Calculated properties

| crystal | space group | system | method | remark | result | lab value |
|---|---|---|---|---|---|---|
| Pb2Sn3HgSe6 | Cm | - | PBEsol | - | GH 19.67 GPa; VRH-averaged elastic modulus E 52.75 GPa; Voigt-Reuss-Hill Poisson ratio ν_VRH 0.341; isotropic aggregate VP 3.280 km/s; transverse elastic wave velocity in the polycrystal 1.611 km/s; θD from elastic constants 180.9 K | - |
| TiFeO3 | Amm2 | - | TM | - | volume 11.7 Å3/atom | TiFeO3 (R-3): volume = 10.53 Å³/atom (diffraction) |
| AgCuCdGeS4 | I-4 | - | LDA | - | ΔHf -0.46 eV atom⁻¹ | - |
| Be2Ge2P3As | C2 | - | PET-OMat-S (machine-learned potential) | - | frequency of the lowest Γ-point optical mode (negative values denote imaginary frequencies) 122.3 cm^-1 | - |
| NiTi | P2_1/m | uniaxial strain ∥ [100]: -1% | PET-OMAD-S (machine-learned potential) | without LO-TO splitting | highest phonon wavenumber at q = 0 (without LO–TO splitting) 259 cm^-1 | - |
| LaPdZnGe2 | I-4m2 | - | PET-MAD-S 1.6 (machine-learned potential) | - | GH 38.29 GPa; VRH-averaged elastic modulus E 100.1 GPa; C11 151.3 GPa; C12 40.93 GPa; C13 66.36 GPa; C33 127.4 GPa | - |
| LaAuAl | C2/m | - | MACE-MPA-0 (machine-learned potential) | - | volume 25.2 Å3/atom | - |
| Ca3MgCu2 | P4/mmm | -1% biaxial strain in the (100) plane | HSE06 | - | frequency of the lowest Γ-point optical mode (negative values denote imaginary frequencies) 67.60 cm^-1 | - |